Simulation summary

Ge6Si25P (P1) was studied in LDA, where its calculated max. energy gap near E_F equals 0.291 eV and its calculated E_gap (HOMO-LUMO) equals 0.000 eV. Within PBE, a Sn dopant on an In site (Sn_In) (site 2 of 2) in ordered Sc₀.₅In₀.₅N (P3̄m1) (1/9 substitution) is found to have a calculated max. energy gap near E_F of 0.686 eV and a calculated E_gap (HOMO-LUMO) of 0.000 eV. Neutral In on the Al site (In_Al) (site 4 of 6) in InAl₆P₇ (Cm) (simulation box of 42 atoms) was studied in PBEsol0 (remark: doubtful), where its calculated max. energy gap near E_F equals 2.372 eV. Pb substituting for Bi in demicheleite-(Br) (BiSBr) (Pnma) (12.5% Pb) was studied in PBE+D3(BJ), where its calculated max. energy gap near E_F equals 1.778 eV and its calculated E_gap (HOMO-LUMO) equals 0.000 eV. When undoped BiSBr (Pnma) is measured, the band gap is 1.95 eV (experimental value quoted from Springer Materials). Within PBEsol, a neutral Sc vacancy (site 1 of 3) in Sc5InN6 (Cmmm) (24-atom cell) is found to have a calculated max. energy gap near E_F of 0.746 eV and a calculated E_gap (HOMO-LUMO) of 0.000 eV. cubic BaZrO3 (Pm-3m) was studied in SCAN, where its calculated max. energy gap near E_F equals 3.625 eV and its calculated E_gap (HOMO-LUMO) equals 3.625 eV. When it is measured, the band gap is 5.02 eV (powder, diffuse reflectance). Within revTPSS, a neutral O-site vacancy (V_O) (site 4 of 6) in ordered Hf₀.₂₅Zr₀.₇₅O₂ (Amm2) (simulation box of 24 atoms) is found to have a calculated max. energy gap near E_F of 2.916 eV and a calculated E_gap (HOMO-LUMO) of 1.079 eV. Within vdW-DF-cx, a Si dopant on a Ga site (Si_Ga) in CuGaI₄ (C2/m) (25% Si doping) is found to have a calculated max. energy gap near E_F of 1.453 eV and a calculated E_gap (HOMO-LUMO) of 0.000 eV.